Crystal; Space group; System; Theory; Mean atomic volume [A^3/atom]; lab value
Ca₂AuGa₃; Cm; -2.4% [001] uniaxial strain; MACE-MPA-0 (machine-learned potential); 22; -
C-type Lu₂Si₂O₇; -; -; r2SCAN+rVV10; 12; volume 12.51 Å³/atom (293 K, diffraction)
Sr₂CaMgO₄; Cmmm; -; rigid-ion Morse (force field); 15; -
NaLi2P; Fm-3m; -; PET-OMat-S (machine-learned potential); 15; -